First-principles data

TmBiO₃ (No. 148), carriers: electrons / PBEsol, with HSE06's band energies / best-axis electron mobility from a full-matrix-element calculation: 68 cm²/Vs / basal-plane electron mobility (tetragonal, trigonal or hexagonal crystal): 24 cm²/Vs / μ_e along c: 68 cm²/Vs / weighted electron mobility μ(m*_DOS/m_e)^(3/2): 30 cm²/Vs / electron transport lifetime τ_tr: 16 fs / absolute value of the Seebeck coefficient S at n = 10¹⁸ cm⁻³ (n-type, same model): 420 uV/K
rhombohedral BFO / HSE06, on the structure from r2SCAN+U+rVV10, of the electrons alone, at long wavelengths / linear birefringence: 0.127 / RI: 2.536; vs measured: size of the birefringence = 0.34 (at 550 nm, optically negative, 297 K, retardation measured on an oblique cut); BiFeO3 (R3c): refractive index = 3.22 (at 600 nm, 298 K, polycrystalline film, spectroscopic ellipsometry)
LaInSb₂ (No. 11) / r2SCAN+rVV10 / formation enthalpy: -0.8 eV/atom
HfTaONSe2 (P21) / r2SCAN+rVV10 / crystallographic density D_x: 9.68 g cm⁻³ / E_compound − E_competing phases: 139 meV per atom / E_coh: 6.47 eV/atom
La₆Ir₂O (No. 14) / r²SCAN / cell volume per atom: 28 Å^3/atom
Ti₄GaC₃ MAX phase / r2SCAN, harmonic / highest r2SCAN phonon frequency: 722 1/cm / ω_min at cell-doubling q-points (r2SCAN, negative if imaginary): 37 1/cm / upper edge divided by lower edge of the lowest-frequency gap in the r2SCAN phonon spectrum (set to 1 without a gap): 1.02 / volumetric heat capacity at 298 K in the harmonic approximation (r2SCAN): 2.55 MJ/(m³·K)
CsCuTe₂S₂ (No. 19) / r²SCAN / formation enthalpy: -0.5 eV/atom
Ga₃Mo₄Se₁₀S (No. 150) / r²SCAN / electronic part of the relative permittivity at the r²SCAN level: 10.03
KBa₅Bi₆O₁₈ (No. 143) / r²SCAN / energy width ΔE of the transparent range above the lowest plasmon resonance: 0.00 eV / width of the hyperbolic energy window: 0.00 eV / chroma C*: 14 / L* value: 35 / a*: -3 / CIELAB yellow-blue coordinate b*: -14
Ag₂MgSiSe₄ (No. 121) / strained cells' levels (r2SCAN, without spin-orbit coupling) / electron DP constant: 4.6 eV
FePd₁₅O₁₆ (No. 69) / r2SCAN+U (remark: the magnetic order is undecided) / total magnetic moment per atom: 0.1 μB per atom
Cd₃ZnSe₄ (No. 215), (310) surface / r2SCAN+rVV10 (remark: perhaps lowered by a distortion) / surface energy σ: 0.6 J m⁻²